Computed values

CsCl-type IrAl, under 8 GPa pressure | PBEsol | unit-cell parameter a: 2.959 Å | crystallographic density D_x: 14.04 g/cc | mean NN distance: 2.563 Å | shortest Al–X distance (X in the first shell): 2.563 Å | longest center-to-vertex distance in the Al coordination polyhedron: 2.563 Å | volume change: -2.988 % [experiment: IrAl (Pm-3m) at ambient pressure: a = 2.988 Å (polycrystal, X-ray diffraction); IrAl (Pm-3m) at ambient pressure: density = 13.709 g/cm³ (X-ray)]
rhombohedral LaAlO3 in R-3c, at 2 GPa | PBEsol | unit-cell parameter a: 5.341 Å | c lattice constant: 13.02 Å | crystallographic density D_x: 6.625 g/cc | mean NN distance: 2.013 Å | shortest Al–X distance (X in the first shell): 1.894 Å | longest center-to-vertex distance in the Al coordination polyhedron: 1.894 Å [experiment: LaAlO3 (perovskite, R-3c) at ambient pressure: density = 6.532 g/cm³ (from unit-cell volume); LaAlO3 (pseudocubic, R-3c) at ambient pressure: a = 3.788 Å (single crystal, pseudocubic cell)]
ScInN2 in R3m, -0.8% biaxial strain in the (0001) plane | PBEsol | unit-cell parameter a: 3.459 Å | c lattice constant: 16.98 Å | crystallographic density D_x: 5.316 g/cc | mean NN distance: 2.098 Å | shortest N–X distance (X in the first shell): 2.075 Å | longest center-to-vertex distance in the N coordination polyhedron: 2.167 Å
rock salt RbF in No. 225 | PBEsol | unit-cell parameter a: 5.610 Å | crystallographic density D_x: 3.931 g/cc | mean NN distance: 2.805 Å | average nearest-neighbor distance around Rb (CN = 6): 2.805 Å [experiment: a = 5.63 Å (NaCl structure, x-ray diffraction), density = 3.844 g/cm³ (NaCl structure, 298 K, X-ray density, X-ray diffraction)]
AlN, +2% (0001) biaxial strain | PBEsol | unit-cell parameter a: 3.177 Å | c lattice constant: 4.925 Å | crystallographic density D_x: 3.162 g/cc | mean NN distance: 1.910 Å | shortest Al–X distance (X in the first shell): 1.910 Å | longest center-to-vertex distance in the Al coordination polyhedron: 1.916 Å [experiment: unstrained AlN (2H, P63mc): density = 3.26 g/cm³; unstrained AlN (wurtzite, P63mc): a = 3.112 Å (300 K)]
Ge, under 1 GPa pressure | PBEsol | unit-cell parameter a: 5.644 Å | crystallographic density D_x: 5.366 g/cc | mean NN distance: 2.444 Å | shortest Ge–X distance (X in the first shell): 2.444 Å | longest center-to-vertex distance in the Ge coordination polyhedron: 2.444 Å | volume change: -1.433 % [experiment: Ge (diamond, Fd-3m) at ambient pressure: a = 5.657 Å, density = 5.32 g/cm³ (298 K)]
hcp Zr, under 1.5 GPa pressure | PBEsol | unit-cell parameter a: 3.167 Å | c lattice constant: 5.101 Å | crystallographic density D_x: 6.839 g/cc | mean NN distance: 3.138 Å | shortest Zr–X distance (X in the first shell): 3.138 Å | longest center-to-vertex distance in the Zr coordination polyhedron: 3.167 Å [experiment: Zr (alpha, close-packed hexagonal, P63/mmc) at ambient pressure: a = 3.232, c = 5.147 Å; Zr (hcp, P63/mmc) at ambient pressure: density = 6.49 g/cm³ (298 K)]
CaO, under 12 GPa pressure | PBEsol | unit-cell parameter a: 4.634 Å | crystallographic density D_x: 3.744 g/cc | mean NN distance: 2.317 Å | shortest O–X distance (X in the first shell): 2.317 Å | longest center-to-vertex distance in the O coordination polyhedron: 2.317 Å | volume change: -8.236 % [experiment: CaO (cubic, Fm-3m) at ambient pressure: a = 4.81 Å (powder, 298 K, X-ray diffraction); CaO (lime, Fm-3m) at ambient pressure: density = 3.37 g/cm³]
tetragonal ordered Ge0.25Si0.75 in No. 115, -1.6% (001) biaxial strain | r2SCAN | unit-cell parameter a: 3.822 Å | c lattice constant: 5.549 Å | crystallographic density D_x: 3.214 g/cc | mean NN distance: 2.354 Å | shortest Si–X distance (X in the first shell): 2.346 Å | longest center-to-vertex distance in the Si coordination polyhedron: 2.378 Å
rhombohedral ordered In0.5Al0.5N in No. 160, -1.6% (0001) biaxial strain | PBEsol | unit-cell parameter a: 3.248 Å | c lattice constant: 16.53 Å | crystallographic density D_x: 5.601 g/cc | mean NN distance: 1.940 Å | shortest N–X distance (X in the first shell): 1.857 Å | longest center-to-vertex distance in the N coordination polyhedron: 2.167 Å
rhombohedral ordered Ga0.5Al0.5N in No. 160, +1.6% (0001) biaxial strain | PBEsol | unit-cell parameter a: 3.191 Å | c lattice constant: 15.28 Å | crystallographic density D_x: 4.612 g/cc | mean NN distance: 1.918 Å | shortest Al–X distance (X in the first shell): 1.892 Å | longest center-to-vertex distance in the Al coordination polyhedron: 1.931 Å
tetragonal Al3BN2P2 in No. 115, under uniaxial strain of +1.6% in the [001] direction | r2SCAN | unit-cell parameter a: 3.303 Å | c lattice constant: 9.474 Å | crystallographic density D_x: 2.919 g/cc | mean NN distance: 1.959 Å | shortest N–X distance (X in the first shell): 1.934 Å | longest center-to-vertex distance in the N coordination polyhedron: 1.950 Å